Task: estimate the PBE+D3(BJ) result for Bi₃SbS₆ (No. 166).
Answer: C13 21.10 GPa, C33 39.14 GPa and C44 23.02 GPa

Task: estimate the r2SCAN result for MoWO₄ (No. 65) (ε = +1.5% along [010], all other strain components zero).
Answer: theoretical VBM–CBM gap 0.00 eV

Q: What does PBE give for wurtzite cadmium sulphide?
A: The cell volume per atom is 25.9 A^3/atom.
Experiment gives it a volume of 25.12 Å³/atom (diffraction).

Q: What does PBEsol give for BaLi₄N₂ (No. 141) (+0.5% biaxial strain parallel to (110))?
A: The electron band mass is 0.29 m₀.

Task: estimate the HSE06 result for a nanosheet of GeSc₂Se₄ (biaxially strained in plane by +1.5%).
Answer: theoretical VBM–CBM gap 0.45 eV

Task: estimate the PBE result for Co2FeAl (Fm-3m).
Answer: Fermi velocity averaged over the Fermi surface 6.185 10⁵ m/s and largest local spin magnetic moment μ_spin 2.643 μ_B
Measurements on CoFe0.5Al0.5 (Pm-3m) find an ordered moment of 2.68 μB (film, 10 nm, for Fe, 300 K, XMCD sum rules).

Task: estimate the PBEsol result for L10 NiFe (P4/mmm) (started as P4/mmm).
Answer: calculated density 8.847 g/cm³, mean nearest-neighbour distance 2.466 Å, cell parameter a 2.466 Å, c-axis lattice parameter 3.534 Å and minimum pair distance r_min around Ni sites 2.466 Å
When NiFe (P4/mmm) is measured, a = 2.533, c = 3.582 Å (diffraction). When NiFe (tetrataenite, P4/mmm) is measured, the density is 8.275 g/cm³ (calculated from cell).

Q: What does PET-OMAD-S (machine-learned potential) give for willemite-II Si3N4 (I-43d) (+1% biaxial strain in the (001) plane)?
A: The ΔE vs. the undeformed cell is 2.160 meV atom⁻¹ and the mean in-plane stress (negative in compression) is 3.640 GPa.

Q: What does PBEsol give for rhombohedral rubidium germanium iodide (No. 160) (-1.5% biaxial strain parallel to (101̄0))?
A: The cell volume per atom is 38.6 A^3/atom.
Experiment gives unstrained RbGeI3 (Pm-3m) a volume of 43.07 Å³/atom (diffraction).

Q: What does r2SCAN give for Ta₃LaO₉ (No. 12) (uniaxial strain ε = +2% along [010])?
A: The theoretical smallest direct gap is 2.926 eV.

Task: estimate the LDA result for Mo₄SSeTe₆ (No. 156) (remark: doubtful: it includes the strain energy of another functional's geometry).
Answer: formation enthalpy -0.36 eV atom⁻¹

Task: estimate the MACE-MPA-0 (machine-learned potential) result for double perovskite barium magnesium tungstate (ε = -4.5% along [001], all other strain components zero) (remark: without LO-TO splitting).
Answer: highest-frequency Γ mode without LO–TO splitting 824 cm⁻¹
In the lab, unstrained Ba2MgWO6 (Fm-3m) shows a highest zone-centre phonon of 812 cm⁻¹ (powder, Raman).

Q: What does r²SCANh give for InGaAs2 (P3m1) (-1% biaxial strain in the (0001) plane)?
A: The theoretical smallest direct gap is 0.322 eV.
When unstrained Ga0.5In0.5As (alloy, F-43m) is measured, the band gap is 0.75 eV.

Task: estimate the PBE+D3(BJ) result for V₄HfS₅Se₅ (No. 156) (under 4 GPa).
Answer: electronic DOS in a window of about ±0.4 eV centered on the Fermi energy 0.594 states/eV per atom and largest local spin magnetic moment μ_spin 0.717 μ_B

Q: What does optB86b-vdW give for Bi₂Sn₂Ni₃ (No. 8)?
A: The electronic DOS in a window of about ±0.2 eV centered on the Fermi energy is 0.512 states/eV per atom.

Q: What does PBE0@PBE give for cotunnite-type calcium hydride (No. 62) (+6.75% shear, axes [001] and [100])?
A: The theoretical VBM–CBM gap is 4.77 eV.